Simulation summary

r²SCAN run on Al1 Fe1 O3 (space group R32), at 2 GPa finished: largest spin moment on one atom = 3.779 μB
RPBE run on Au2PbGeSe4 (space group I-4) finished: energy of formation = -0.1 eV/atom
PBE run on O4 Sb1 Y1 (space group Cmmm), at 7.5 GPa finished: lattice constant a = 6.798 Å, lattice constant b = 7.084 Å, lattice constant c = 3.234 Å, density = 5.856 g/cm³, mean distance to the nearest neighbour = 2.017 Å, mean distance from the Sb site to its 6 nearest neighbours = 2.019 Å
PET-OMat-S (machine-learned potential) run on Mo3 Te3 Tl1 (space group P6₃/m), +0.75% uniaxial strain along [11-20] finished: volume = 27 Å³/atom; vs experimental value: unstrained Mo3 Te3 Tl1 (P63/m): volume 25.20 Å³/atom (diffraction)
SevenNet-0 (machine-learned potential) run on Ge3 N8 Si2 Sn1 (space group Pm) finished: volume = 13 Å³/atom
PBEsol run on CrTiN2 (space group P4/mmm), +3.6% uniaxial strain along [001], other dimensions held finished: density of states within about 0.2 eV of the Fermi level = 0.404 states/eV per atom, mean Fermi velocity = 4.973 10⁵ m/s, spin polarisation near the Fermi level = 2.03 %, largest spin moment on one atom = 2.380 μB, energy relative to the unstrained cell = 19.72 meV/atom, uniaxial stress, positive in tension = 18.46 GPa
B3LYP run on Li2TiF6 (space group P42/mnm), -0.5% uniaxial strain along [100] finished: calculated smallest direct gap = 6.817 eV
PBEsol+D3(BJ) run on Ga5AlN6 (space group P3m1) finished: calculated band gap = 2.2 eV
PBEsol run on CaZn2P2 (space group P-3m1), +1.5% biaxial strain in the (10-10) plane (remark: without LO-TO splitting) finished: top optical phonon = 292 cm-1
PET-OMat-S (machine-learned potential) run on ZrS2, sheet (remark: without LO-TO splitting) finished: top optical phonon = 335 cm-1
MACE-MPA-0 (machine-learned potential) run on O9 Ru1 Sr3 Ti2 (space group P4/mmm) finished: energy of formation = -2.8 eV/atom
PW91 run on purple plague (AuAl₂) (space group Fm3̄m) finished: volume = 19 Å³/atom; vs experimental value: volume 18.00 Å³/atom (diffraction)
revTPSS run on Au1 Sb1 Sn8 (space group C222), +2.25% biaxial strain in the (001) plane finished: calculated band gap = 0.0 eV
PBEsol run on Ca2 F6 Sr1 (space group I4/mmm), +1.5% uniaxial strain along [100] finished: calculated band gap = 6.9 eV
PBE+D3(BJ) run on cinnabar-type HgSe (space group P3221), on the lattice of HgS finished: mean distance to the nearest neighbour = 2.556 Å, mean distance from the Se site to its 2 nearest neighbours = 2.556 Å
PET-OMAD-S (machine-learned potential) run on Al2SbBi (space group R3m) finished: volume = 30 Å³/atom
PBEsol run on RuNi3Si8 (space group Cmmm) finished: volume = 13 Å³/atom
PBE run on B1 Co4 Pr1 (space group P6/mmm) finished: lattice constant a = 5.123 Å, lattice constant c = 6.821 Å; vs experimental value: a = 5.112 Å (CeCo4B type, 298 K)
PBEsol run on Si2CN4 (space group Aea2), +2.4% biaxial strain in the (001) plane, other dimensions held finished: mean distance to the nearest neighbour = 1.516 Å, shortest distance from Si to its first shell of neighbours = 1.728 Å, longest distance from Si to its first shell of neighbours = 1.767 Å
PBE+D3(BJ) run on As1 Ga2 Sb1 (space group P3m1), +3% biaxial strain in the (0001) plane finished: volume = 27 Å³/atom
rigid-ion Morse (force field) run on MgO (space group Fm-3m), +1.5% biaxial strain in the (111) plane finished: energy relative to the unstrained cell = 4.432 meV/atom, mean in-plane stress, positive in tension = 4.847 GPa
PBEsol run on Ag1 In1 S2 (space group Pmm2) finished: energy relative to the I-42d order = 9.223 meV/atom
LDA run on Bi2 Pb1 Sn1 (space group R3m), at 6 GPa finished: lattice constant a = 4.029 Å, density = 11.04 g/cm³, mean distance to the nearest neighbour = 3.036 Å, shortest distance from Bi to its first shell of neighbours = 3.023 Å, longest distance from Bi to its first shell of neighbours = 3.119 Å, change in volume = -9.899 %
PBEsol run on Ca1 Mg1 O2 (space group R3̄m), -1% biaxial strain in the (11-20) plane finished: hole mass (harmonic mean over directions) = 0.863 m_e, energy relative to the unstrained cell = 2.218 meV/atom, mean in-plane stress, positive in tension = -2.885 GPa
PBEsol run on BaSrTi2O6 (space group P4mm), -1.5% biaxial strain in the (001) plane (remark: doubtful) finished: mean electron mass = 0.56 m_e
PBEsol run on Ba1 F4 Sr1 (space group P4/nmm) finished: static permittivity = 8
r²SCAN run on Br3 Cl3 Cs2 Sn2 (space group Pmm2), -2.4% biaxial strain in the (001) plane finished: lattice constant a = 5.566 Å, lattice constant b = 7.948 Å, lattice constant c = 8.300 Å, density = 3.841 g/cm³, mean distance to the nearest neighbour = 2.949 Å, shortest distance from Br to its first shell of neighbours = 2.789 Å
LAK run on Li2 Mn1 N2 (space group P3̄m1), -0.75% uniaxial strain along [1-100] finished: largest spin moment on one atom = 3.086 μB, energy relative to the unstrained cell = 0.546 meV/atom, uniaxial stress, positive in tension = -2.494 GPa
revPBE+D3(BJ) run on Bi4 I1 O4 P1 (space group C2/m), +1.5% biaxial strain in the (001) plane finished: mean electron mass = 0.14 m_e
PBE run on β-ReCl₄ (space group P2/c), -1% uniaxial strain along [001] finished: calculated smallest direct gap = 0.348 eV
HSE06@PBE run on wurtzite SiGe (space group P63mc), -2.4% biaxial strain in the (0001) plane finished: calculated smallest direct gap = 1.544 eV
LAK run on C7 Si6 Sn1 (space group R3m) (remark: doubtful: it includes the strain energy of another functional's geometry) finished: energy of formation = 0.0 eV/atom